DFT results

At the rev-vdW-DF2 level, NiAuSn6Bi2 [C2] (-2.25% biaxial strain in the (010) plane) shows a theoretical electronic band gap of 0.00 eV.
According to GGA-PBE, InSc₂AlN₄ [P-4m2, #115] (-1.5% uniaxial strain along [100]) has a volume per atom of 13.8 A^3/atom.
At the r2SCAN+D3(BJ) level, H₄SnN₂F₂ [C2/m, #12] shows a minimum first-shell distance around Sn of 2.021 Å and a longest Sn bond length in the first coordination shell of 2.150 Å.
According to GGA-PBE, an isolated sheet of WMo₂ReS₈ (+2.4% biaxial strain in its plane) has a theoretical electronic band gap of 0.00 eV.
According to vdW-DF-cx, Pb3SnNb2O9 [P4/mmm] (on the lattice of Pb3SnTi2O9) has a theoretical electronic band gap of 0.00 eV.
According to PBE+D3(BJ), TiZrSe4 [P-6m2] has a crystal density of 5.527 g/cc, an average distance from each atom to its closest neighbor of 2.637 Å, a lattice parameter a of 3.564 Å, a unit-cell parameter c of 12.43 Å and an average distance from the Zr site to its 6 nearest neighbors of 2.679 Å.
According to mBJ, Na₂Zn₂CSe [P4mm, #99] (+1.2% uniaxial strain along [001]) has a theoretical electronic band gap of 1.59 eV.
According to GGA-PBE, GeNbAsO₆ [P312, #149] (remark: without LO-TO splitting) has a highest phonon wavenumber at q = 0 (without LO–TO splitting) of 698 1/cm.
According to LDA, MoOs₂Al [Fm-3m, #225] has a volume per atom of 14.0 A^3/atom.
According to PW91, RuCuAl₄ [P4/nmm, #129] (+1% biaxial strain in the (001) plane) has a density of states within about 0.4 eV of the Fermi energy of 0.427 states/eV per atom, a strain energy per atom of 1.564 meV/atom and an average in-plane stress (σ_xx + σ_yy)/2 (tensile > 0) of 1.618 GPa.
According to GGA-PBE, LuSbBi [C2, #5] has a density of states within about 0.4 eV of the Fermi energy of 0.379 states/eV per atom.
At the SevenNet-l3i5 (machine-learned potential) level, CaPbHf2O6 [P4/mmm] shows a formation energy of -2.90 eV/atom.
At the LDA level, Ag₃CuNi₂Sn₂ [Pm, #6] shows a density of states within about 0.2 eV of the Fermi energy of 0.441 states/eV per atom.
At the HSE03 level, La₃Ti₂N₃O₄ [I-4m2, #119] shows a theoretical electronic band gap of 2.05 eV.
At the r²SCAN level, Cs₂AgInCl₆ double perovskite shows a m_e* of 0.30 m_e.
According to PBE+U, MnPbO₄ [Cmmm, #65] has a volume per atom of 12.2 A^3/atom.
Measurements on CdS (zincblende, F-43m) find a band gap of 2.4 eV (300 K, direct). At the GLLB-SC level, CdS [P6₃mc, #186] shows a theoretical E_g (direct) of 2.270 eV.
At the MACE-MPA-0 (machine-learned potential) level, β-CoAl (on the lattice of CoGa) (remark: without LO-TO splitting) shows a highest phonon wavenumber at q = 0 (without LO–TO splitting) of 263 1/cm.
At the PBE+U level, Cu₂V₃TaO₈ [R-3m, #166] shows a lattice parameter a of 6.095 Å and a unit-cell parameter c of 15.15 Å.
At the PET-MAD-S 1.6 (machine-learned potential) level, Ti3C2Si [P63/mmc] (+1.5% biaxial strain in the (11-20) plane) shows a strain energy per atom of 6.067 meV/atom and an average in-plane stress (σ_xx + σ_yy)/2 (tensile > 0) of 5.278 GPa.
At the r²SCAN level, MgNb₃ [Pm-3n, #223] shows a density of states within about 0.2 eV of the Fermi energy of 1.299 states/eV per atom.
According to GGA-PBEsol, CaMgTe₂Se₈ [I-4, #82] (at 8 GPa) has a lattice parameter a of 6.115 Å, a unit-cell parameter c of 14.65 Å, a crystal density of 5.769 g/cc, an average distance from each atom to its closest neighbor of 2.623 Å, a minimum first-shell distance around Se of 2.598 Å and a longest Se bond length in the first coordination shell of 3.219 Å.
According to r²SCAN, Y₂ScAlO₆ [P4/mmm, #123] has a formation energy of -3.41 eV/atom.
According to GGA-PBEsol, PtGe₄Se₂Te₃ [Cm, #8] has a formation energy of -0.14 eV/atom.
Experimentally, unstrained SbSI (Pnma) has a volume of 29.49 Å³/atom (diffraction). According to PBE+D3(BJ), SbSI [Pnma, #62] (+2% biaxial strain in the (001) plane) has a volume per atom of 29.5 A^3/atom.
At the PET-OMAD-S (machine-learned potential) level, anatase HfO2 [I41/amd] shows a frequency of the lowest Γ-point optical mode (negative values denote imaginary frequencies) of 108.2 1/cm.
According to LDA, TiTaAl₆ [Cmmm, #65] (+3% biaxial strain in the (001) plane) has a lattice parameter a of 5.515 Å, a cell parameter along the b axis of 8.743 Å, a unit-cell parameter c of 5.321 Å, a crystal density of 5.057 g/cc, an average distance from each atom to its closest neighbor of 2.656 Å and a minimum first-shell distance around Ta of 2.661 Å.
According to LDA+U, Sn₅Cd₃O₈ [P4mm, #99] (on the lattice of Sn5Zn3O8) has a density of states within about 0.4 eV of the Fermi energy of 0.240 states/eV per atom.
At the PBE+D3(BJ) level, W₃MoS₈ [Imm2, #44] (-2% biaxial strain in the (010) plane) shows a volume per atom of 16.8 A^3/atom.
According to GGA-PBE, Cu₃Se₂ [Cmm2, #35] (-3.6% biaxial strain in the (001) plane, other dimensions held) (remark: doubtful: it relaxed to a cell whose proportions differ from the given one's by over 8%) has a theoretical electronic band gap of 0.00 eV.
According to PET-OMAD-S (machine-learned potential), In₂Ga₅P₂Sb₅ [Cm, #8] (remark: without LO-TO splitting) has a highest phonon wavenumber at q = 0 (without LO–TO splitting) of 322 1/cm.
According to PBE+D3(BJ), AlB₅P₆ [P-62m, #189] has a formation energy of 0.12 eV/atom.